First-principles data

| compound | symmetry | case | theory | remark | result | measured |
|---|---|---|---|---|---|---|
| CaSeO4 | Cmce | - | TASK | - | computed widest gap near the Fermi level 5.864 eV; computed gap between filled and empty levels 5.864 eV | - |
| PtN2 | Pa-3 | Te_Pt defect, 1/8 substitution | vdW-DF3-opt2 | - | computed widest gap near the Fermi level 0.511 eV; computed gap between filled and empty levels 0.122 eV | - |
| In2Te5 | P1 | C_In defect (site 2 of 2), 1/8 substitution | HSE06+D3(BJ) | - | computed widest gap near the Fermi level 0.396 eV; computed gap between filled and empty levels 0.000 eV | - |
| Ca2LaRuO6 | R-3 | Fe substituting for Ru, 1 in 4 | GW (G₀W₀@HSE06) | doubtful | computed widest gap near the Fermi level 2.203 eV; computed gap between filled and empty levels 2.203 eV | - |
| kesterite-type Cu2ZnGeS4 | - | Cr_Ge defect, 1/4 substitution | hybrid DFT (HSE06) | - | computed widest gap near the Fermi level 1.000 eV; computed gap between filled and empty levels 1.000 eV; net spin moment of the cell 2 μB; largest spin moment on one atom 2.605 μB | undoped Cu2ZnGeS4 (I-4): band gap = 2.25 eV (single crystal, spectroscopic ellipsometry at room temperature) |
| tetragonal SiS2 | I-42d | Ge substituting for Si, 1 in 16 | hybrid DFT (HSE06) | - | computed widest gap near the Fermi level 4.121 eV; computed gap between filled and empty levels 4.121 eV | - |
| Hf3ZrO8 | Pm | - | DD-PBE0 | - | computed widest gap near the Fermi level 4.956 eV; computed gap between filled and empty levels 4.956 eV | - |
| Pb3Zn3V2TeO14 | P321 | Sb_Pb defect, 1/6 substitution | hybrid DFT (HSE06) | - | computed widest gap near the Fermi level 2.206 eV; computed gap between filled and empty levels 1.445 eV; net spin moment of the cell 1 μB; largest spin moment on one atom 0.153 μB | undoped Pb3Zn3V2TeO14 (trigonal, P321): band gap = 3.68 eV |